DFT results

Compound & Space group & Case & experiment & Functional & Remark & Volume [Å³ per atom] \\
\hline
RbLiNa2SeS & Imm2 & - & - & r2SCAN & - & 26.7 \\
RbKCa2As2 & P4mm & - & - & r2SCAN & - & 34.3 \\
Be5Pd & F-43m, cubic & - & - & OFR2 & - & 8.9 \\
Be2CdPbSe4 & I-4 & - & - & PBEsol & - & 23.3 \\
CaAg4P2 & Cmmm, orthorhombic & (001) plane strained biaxially by -0.8% & - & r2SCAN & - & 18.2 \\
Cr3Mo2WB6 & C2, monoclinic & - & - & HSE06 & - & 9.2 \\
BeHg3S4 & I-42m & - & - & PBEsol & - & 22.0 \\
MoAl & Cm, monoclinic & - & - & BEEF-vdW & - & 15.5 \\
Ge2Sn5Si & Cmm2, orthorhombic & (001) plane strained biaxially by -3% & - & SevenNet-0 (machine-learned potential) & - & 31.8 \\
RbCsHg2As2 & P-3m1, trigonal & - & - & PBEsol & - & 32.8 \\
LiCd2GaTe4 & I-42m & at 6 GPa & - & PET-OMat-S+D3(BJ) (machine-learned potential) & - & 28.0 \\
WPt2Ni & I4/mmm & - & - & SevenNet-l3i5 (machine-learned potential) & - & 14.6 \\
ZrO2 & P42/nmc & +1% uniaxial strain along [100] & unstrained ZrO2 (P42/nmc): volume 11.13 Å³/atom (diffraction) & LAK & - & 11.7 \\
tetragonal YSi2 & - & (001) plane strained biaxially by +0.5% & unstrained YSi2 (P6/mmm): volume 17.53 Å³/atom (diffraction) & PBEsol & - & 18.8 \\
Ra2LaSbO6 & R-3, rhombohedral & - & - & PBEsol & - & 16.4 \\
K2PtF6 & Fm-3m & - & K2PtF6 (P-3m1): volume 14.81 Å³/atom (diffraction) & vdW-DF2 & - & 16.6 \\
ZrPdNiGa & F-43m, cubic & - & - & mBEEF & - & 15.2 \\
MgHfGa6 & P4/mmm, tetragonal & - & - & r²SCAN+D3(BJ) & - & 16.7 \\
SbAsO4 & I41/a & - & SbAsO4 (P21/m): volume 14.65 Å³/atom (diffraction) & LDA & - & 11.7 \\
AgCu5 & P4/mmm, tetragonal & under uniaxial strain of -0.75% in the [110] direction & - & HSE06 & - & 13.0 \\
Ba2AuCu & R3m, rhombohedral & - & - & r2SCAN & - & 38.3 \\
AgInTe2 & R3m, rhombohedral & - & AgInTe2 (I-42d): volume 33.02 Å³/atom (diffraction) & PBEsol & - & 33.1 \\
matlockite-type BaFBr & - & - & volume 25.20 Å³/atom (diffraction) & r2SCAN & - & 25.4 \\
Sb3GaS4Te2 & Cm, monoclinic & - & - & HSE06 & - & 34.8 \\
Hf2TeSe & Imma, orthorhombic & - & - & HSE06+D3(BJ) & doubtful: it relaxed to a cell whose proportions differ from the given one's by over 8% & 20.7 \\
GaAlN2 & R-3m & at 16 GPa & - & r²SCAN-L & - & 8.4 \\
SrPdCl4 & I4/mcm, tetragonal & - & - & PBEsol & - & 24.6 \\
Na3Ag2AuC6 & C2/m, monoclinic & - & - & SOGGA11 & - & 22.3 \\
Ba4Hf3ZrO12 & P4/mmm, tetragonal & - & - & MACE-MPA-0 (machine-learned potential) & - & 15.0 \\
Fe7Al2 & P-3m1, trigonal & at p = 6 GPa & - & PBEsol & - & 10.9 \\
SrMgAgBi & F-43m, cubic & - & - & PET-OMAD-S (machine-learned potential) & - & 26.2 \\
Ta2Mo3C2N3 & P-6m2 & - & - & vdW-DF-cx & - & 10.5 \\